HSE06 gives Ag₂SrBaSb₂ (P3̄m1) a calculated maximum gap around the Fermi energy of 0.495 eV and a calculated energy gap between occupied and unoccupied states of 0.495 eV.
HSE06 gives α-Zn₃P₂ (P4₂/nmc) a calculated maximum gap around the Fermi energy of 1.198 eV and a calculated energy gap between occupied and unoccupied states of 1.198 eV. As measured, it has a band gap of 1.5 eV (tetragonal, direct).
vdW-DF3-opt1 predicts that Ti₃PbO₇ (P2₁/m) has a calculated maximum gap around the Fermi energy of 2.182 eV and a calculated energy gap between occupied and unoccupied states of 2.182 eV.
GW (G₀W₀@PBEsol) predicts that a neutral Ga-on-Al antisite (site 1 of 4) in InGa3Al4P8 (R3m) (48-atom cell) has a calculated maximum gap around the Fermi energy of 1.556 eV and a calculated energy gap between occupied and unoccupied states of 1.556 eV.
HISS gives TiCu₃LiTe₄ (P4̄3m) a calculated maximum gap around the Fermi energy of 2.033 eV and a calculated energy gap between occupied and unoccupied states of 2.033 eV. Measurements on TiCu3LiTe4 (P-43m) find a band gap of 1.34 eV (powder, diffuse reflectance).
HSE06 predicts that Ga replacing Ge (site 2 of 2) in ZnBeGe₂N₄ (I4̄) (substitution level 1/10) has a calculated maximum gap around the Fermi energy of 3.772 eV and a calculated energy gap between occupied and unoccupied states of 0.000 eV.
HSE06 gives As replacing Se (next to 6 Ge) in SnGe₅Se₃Te₃ (Cm) (substitution level 1/9) a calculated maximum gap around the Fermi energy of 0.487 eV and a calculated energy gap between occupied and unoccupied states of 0.000 eV.
M11-L gives Te replacing As in Cd₂Ge₂P₃As (C2) (substitution level 1/4) a calculated maximum gap around the Fermi energy of 0.678 eV and a calculated energy gap between occupied and unoccupied states of 0.000 eV.
HSE06 gives YBaF₅ (P4/mmm) a calculated maximum gap around the Fermi energy of 8.803 eV and a calculated energy gap between occupied and unoccupied states of 8.803 eV.
HSE06 predicts that a neutral O vacancy (site 6 of 9) in La2Y2Sc2O9 (Cm) (30-atom cell) has a calculated maximum gap around the Fermi energy of 3.230 eV and a calculated energy gap between occupied and unoccupied states of 1.837 eV.
HSE06 gives N replacing O (2-fold site) in Hf₂BiNaO₆ (C2/m) (substitution level 1/18) (remark: doubtful) a calculated maximum gap around the Fermi energy of 2.068 eV.
HSE06 predicts that a neutral missing S atom (site 3 of 3) in a sheet of MoWS₃Se (36-atom supercell) has a calculated maximum gap around the Fermi energy of 1.675 eV and a calculated energy gap between occupied and unoccupied states of 1.675 eV.